First-principles data

zinc-blende SeZn / DFT-PBE / average volume per atom: 24 A^3/atom [lab value: volume = 22.76 Å³/atom (diffraction)]
CsCl-type AlRh, external pressure of 6 GPa / PET-OMAD-S (machine-learned potential) / incompressibility: 218 GPa
CoGa3 [P4/mmm, #123] / DFT-PBEsol (remark: without LO-TO splitting) / highest optical phonon frequency at Γ: 230 cm-1
Al [Fm-3m], -0.5% uniaxial strain along [110] / DFT-PBEsol / ρ_calc: 2.778 g cm⁻³ / mean nearest-neighbour (NN) spacing: 2.825 angstrom / shortest bond length from Al to its first coordination sphere: 2.825 angstrom / longest Al–neighbour distance in the first coordination sphere: 2.843 angstrom / mean transverse normal strain: 0.097 % [lab value: unstrained Al (fcc, Fm-3m): density = 2.7 g/cm³]
WVN2 [P-6m2] / DFT-PBEsol (remark: without LO-TO splitting) / highest optical phonon frequency at Γ: 637 cm-1
Na8O3S [Pm-3m, #221] / r²SCAN+rVV10 / ΔE_mix vs. Fm-3m Na2O and Fm-3m Na2S: 69.79 meV per atom
CoNiSn2 [P4/mmm, #123] / DFT-PBEsol / Debye temperature from elastic wave velocities: 206.3 K
L21 AlCu2Sc / DFT (LDA) / incompressibility: 132 GPa
Al2CoOs [P4/mmm, #123] / DFT-PBEsol / DOS near EF (about ±0.4 eV): 0.697 states/eV per atom / Voigt–Reuss–Hill shear modulus: 120.9 GPa / VRH-averaged elastic modulus E: 306.9 GPa / ω_max(Γ) of the simulation cell: 425.2 cm-1 / ΔE_mix vs. Pm-3m OsAl and Pm-3m CoAl: 19.10 meV per atom / ν (Hill average): 0.269
fluorite-type Cl2Sr / HSE06@PBE / theoretical bandgap energy: 6.7 eV [lab value: band gap = 7.5 eV]
AlSb [F-43m, #216], uniaxial [001] strain of +3%, laterally clamped / DFT-PBE / E_strained − E_unstrained: 6.479 meV per atom / axial stress under uniaxial loading (tensile positive): 2.248 GPa
L12 Pd3Ti [Pm-3m, #221], uniaxial [001] strain of +1.6% / DFT-PBEsol / avg. Fermi velocity vF: 2.526 10⁵ m/s / free-carrier plasma energy averaged over all directions: 2.613 eV / unscreened plasma energy in the basal plane: 2.575 eV / Drude plasma frequency for light polarized along c: 2.688 eV / ⟨ρλ⟩ (orientational average): 32.12 10⁻¹⁶ Ω m² / ρ0λ within the basal plane: 32.31 10⁻¹⁶ Ω m²
ordered Hf0.25Zr0.75N [P-6m2, #187] / DFT-PBEsol / a: 3.154 angstrom / c-axis lattice parameter: 10.86 angstrom / ρ_calc: 9.020 g cm⁻³ / mean nearest-neighbour (NN) spacing: 2.267 angstrom
C15 LuRh2 / DFT-PBEsol (remark: without LO-TO splitting) / highest optical phonon frequency at Γ: 293 cm-1
AlBN2 [P-4m2, #115], (110)-plane biaxial strain: +2% / optB88-vdW / theoretical minimum direct energy gap: 3.245 eV
InBN2 [P-4m2], +1% biaxial strain in the (110) plane, other dimensions held / mBJ / theoretical bandgap energy: 1.5 eV
face-centered cubic Ir / DFT-PBE / incompressibility: 350 GPa [lab value: bulk modulus = 355 GPa (fcc, 300 K)]
ordered LiI0.75Cl0.25 [Pm-3m, #221] / DFT-PBEsol / average volume per atom: 24 A^3/atom
AlCuNi [P3m1, #156] / DFT-r2SCAN / incompressibility: 152 GPa
ordered AlP0.5Sb0.5 [R3m, #160] / DFT-PBEsol / incompressibility: 66 GPa
rock-salt CHf, external pressure of 16 GPa / DFT-r2SCAN / average volume per atom: 12 A^3/atom
AgAl3 [Cmmm, #65] / WC / DOS near EF (about ±0.2 eV): 0.353 states/eV per atom / avg. Fermi velocity vF: 10.72 10⁵ m/s
InTe [Fm-3m, #225], external pressure of 6 GPa / DFT-r2SCAN / electron-phonon mass enhancement parameter λ: 0.513 / electron mean free path λ (300 K): 9.279 nm [lab value: InTe (cubic rocksalt, Fm-3m) at ambient pressure: electron–phonon coupling constant = 0.63 (by McMillan's formula, specific heat with McMillan formula)]
ordered Zn0.5Cd0.5O [P4/mmm, #123] / PET-OMAD-S (machine-learned potential) (remark: doubtful: the cell and its end members may not have kept one structure) / ΔE_mix vs. Fm-3m CdO and Fm-3m ZnO: 105.7 meV per atom
CuGa [P3m1, #156] / DFT-r2SCAN / DOS near EF (about ±0.2 eV): 0.286 states/eV per atom / avg. Fermi velocity vF: 9.251 10⁵ m/s / free-carrier plasma energy averaged over all directions: 8.843 eV / unscreened plasma energy in the basal plane: 9.189 eV / Drude plasma frequency for light polarized along c: 8.107 eV / ⟨ρλ⟩ (orientational average): 7.787 10⁻¹⁶ Ω m²
HfW3Al2C2 [P3m1] / DFT-r2SCAN / DOS near EF (about ±0.2 eV): 0.356 states/eV per atom / Voigt–Reuss–Hill shear modulus: 125.0 GPa / VRH-averaged elastic modulus E: 311.4 GPa / elastic constant C11: 344.1 GPa / elastic constant C12: 101.8 GPa / elastic constant C13: 151.6 GPa
body-centered tetragonal In / DFT-r2SCAN / ρ_calc: 7.232 g cm⁻³ / mean nearest-neighbour (NN) spacing: 3.305 angstrom / mean nearest-neighbour (NN) distance of indium for a coordination number of 12: 3.344 angstrom [lab value: density = 7.31 g/cm³ (face-centred tetragonal, 293 K)]
AlCu [P63/mmc, #194] / EAM (force field) (remark: doubtful: it relaxed to a cell whose proportions differ from the given one's by over 8%) / elastic constant C44: 14.78 GPa / ν (Hill average): 0.383 / polycrystalline longitudinal sound velocity: 4.494 km/s / polycrystalline transverse sound velocity: 1.955 km/s / Debye temperature from elastic wave velocities: 270.4 K
AlB2N2P [P3m1, #156] / DFT-PBEsol / ΔHf: -0.7 eV atom⁻¹
Al2CuRu3 [P-3m1, #164] / DFT-PBEsol / resistivity ρ at 300 K: 27 μΩ·cm
N4NbZr3 [P4/mmm, #123] / DFT-r2SCAN / average volume per atom: 12 A^3/atom
zinc-blende AsGa / DFT (LDA) / average volume per atom: 22 A^3/atom [lab value: volume = 22.59 Å³/atom (diffraction)]